Calculated properties

HfSiO4 (space group C2), at 4 GPa by vdW-DF-cx -> volume 13.4 A^3/atom; vs observed: HfSiO4 (I41/amd) at ambient pressure: volume = 10.73 Å³/atom (diffraction)
Sn2Hg2Se3Te (space group Pmmm) by PET-OMat-S (machine-learned potential) (remark: without LO-TO splitting) -> highest Γ-point phonon frequency 120 cm-1
trigonal CoZnO<sub>2</sub> (space group No. 156), spins ferromagnetic by PBE+U -> highest spin moment of any atom 2.615 Bohr magnetons
orthorhombic YSc<sub>2</sub>InN<sub>4</sub> (space group No. 25) by PET-OMat-S+D3(BJ) (machine-learned potential) -> lowest ω<sub>opt</sub>(Γ) (< 0 if imaginary) 108.4 cm-1